Simulation summary

According to HSE06, Y2CoPtC (P4/mmm) has a ΔEf of -0.62 eV/atom.
According to rVV10, ordered CrSe0.25S1.75 (#8) has a density of 4.120 g/cm³, a mean nearest-neighbor separation of 2.323 angstrom, a lattice parameter a of 25.30 angstrom, a lattice constant b of 3.103 angstrom, a c-axis length of 5.373 angstrom and a β (conventional cell) of 102.2 degrees.
At the PBEsol level, SrHgCu2As2 (#164) shows a ΔEf of -0.32 eV/atom.
According to rev-vdW-DF2, LuRhF6 (#148) (remark: doubtful) has a mh* (harmonic average over directions) of 4.156 m_0.
According to rVV10, eta-Hf3N2 (R-3m) has a computed VBM–CBM gap of 0.00 eV.
When LuTaO4 (M'-type fergusonite, P2/a, P2/c) is measured, the electronic permittivity is 4.18 (ceramic, 300 K, infrared reflectivity fit). According to r²SCAN, lutetium tantalate (#63) has a lowest optical-branch frequency at the BZ center (negative for an imaginary mode) of 87.69 1/cm, an average high-frequency dielectric constant of 3.413 and a directionally averaged long-wavelength refractive index of 1.847.
At the GFN1-xTB (tight binding) level, SiC3 (#157) shows a mean atomic volume of 8.3 Å³/atom.
According to r²SCAN, Ti2MoNi (#225) (same cell size and shape as Ti2MoAl) has a mean nearest-neighbor separation of 2.743 angstrom and a mean distance between the nickel site and the 8 closest atoms of 2.743 angstrom.
At the optPBE-vdW level, Hf3Mn2In (#65) shows an elastic Debye temperature θD of 277.3 K.
According to r²SCAN+D4, ordered InSe0.75S0.25 (#160) (external pressure of 2 GPa) has a mean atomic volume of 27.2 Å³/atom.
According to SevenNet-l3i5 (machine-learned potential), Zr2Ni2Sn (Cmmm) (+1.5% biaxial strain in the (010) plane) has a lowest optical-branch frequency at the BZ center (negative for an imaginary mode) of 57.41 1/cm.
According to PBEsol, BaSrV2O7 (#5) has a mean atomic volume of 17.1 Å³/atom.